Computed values

| Crystal | Symmetry | Case | observed | Theory | Remark | net magnetic moment μ [μB/atom] |
|---|---|---|---|---|---|---|
| cubic FePt (iron platinum) | No. 221 | - | FePt (P4/mmm): net moment 1.7 μB/atom | r2SCAN | not the ground state | 1.80 |
| Nb2WCrN4 | Amm2 | - | - | LAK | - | 0.24 |
| MoVTe4 | P-6m2 | - | - | rev-vdW-DF2 | - | 0.14 |
| tetragonal Al₂MnNi | No. 123 | (100) in-plane biaxial strain of -3% | unstrained Ni0.5Mn0.5Al (alloy, Pm-3m): saturation moment per atom 0.385 μB (4 K, vibrating sample magnetometry) | PBE | - | 0.53 |